DFT results

Crystal, Space group, System, Functional, Remark, Result, experiment
spinel CdCr2S4, Fd-3m, -, BLYP, -, total magnetic moment per atom 0.86 μB per atom, "saturation moment per atom 0.793 μB (spinel, single crystal, 4.2 K, vapor transport grown)"
TaRuO4, Cmmm, "(100) surface, 9.6 Å film", SevenNet-0 (machine-learned potential), -, E_surf 1.26 J m⁻², -
orthorhombic Al2I2P2Zn, Fmm2, "atomically thin sheet, 1 layer", LDA, doubtful, E_vac − E_CBM 3.71 eV, -
HfSi2Ti, -, "(100)-oriented film, about 7 Å thick (on the ordered crystal's own axes), with Nb for the outermost Ti", GGA-PBEsol, -, mean NN distance 2.483 angstrom; thickness d from the bottommost to the topmost atom 5.782 angstrom; substituent–host nearest-neighbor distance in the film 2.481 angstrom, -
monoclinic Al2AsGa2P3(010) surface, Cm, 5.9 Å film, r2SCAN+rVV10, -, computed VBM–CBM gap 0.71 eV, -
tetragonal AgInS2, -, "neutral Ag vacancy (V_Ag), 32-atom cell, from the pure elements", SevenNet-0 (machine-learned potential), -, energy of formation 0.82 eV, -
B-O5Ta2, C2/c, "N incorporated on the O sublattice (N_O) (site 1 of 3), 10% N", GGA-PBEsol, -, net spin magnetic moment per cell 1 μ_B; highest spin magnetic moment among all atomic sites 0.449 μ_B, -
rhombohedral BiNaO6SnTi, R3, -, MACE-MPA-0 (machine-learned potential), -, Debye characteristic temperature from elastic data 453.8 K, -
zinc-blende GaSb(110) surface, -, 4.4 Å film, GGA-PBE, -, VBM depth below vacuum 4.85 eV, "ionisation energy 4.79 eV (single crystal, (110) face, 1x1 surface)"
tetragonal MgPb2SeTe2(110) surface, I4mm, 12.6 Å film, GGA-PBEsol, -, computed minimum direct band gap 1.237 eV, -
3R-S2W, -, -, PBE+D3(BJ), -, formation energy from the elements -0.96 eV/atom, S2W (P63/mmc): formation enthalpy -0.8962 eV/atom (thermochemical tables)
BaTiO3, Pm, "neutral Ti-on-Ba antisite, 30-atom cell", GGA-PBE, "doubtful: the moment doesn't fit the electron count, so bands are partly filled on this k-mesh", computed largest gap near EF 2.383 eV; computed ε(lowest unoccupied) − ε(highest occupied) 0.000 eV, undoped BaTiO3 (P4mm): band gap 3.2 eV
YAgTe2, P-421m, "(100) surface, 10.4 Å film", r²SCAN, doubtful: it includes the strain energy of another functional's geometry, E_surf 0.45 J m⁻², -
MgZn3Se4, P-43m, -, GGA-PBE, -, formation energy from the elements -0.83 eV/atom, -
Ru3Al, Immm, "(010) surface, 4.3 Å film", GGA-PBEsol, -, E_surf 2.10 J m⁻², -
monoclinic GeS2Se2Sn, Pm, "atomically thin sheet, 1 layer", SCAN, doubtful: it includes the strain energy of another functional's geometry, formation energy from the elements -0.25 eV/atom, -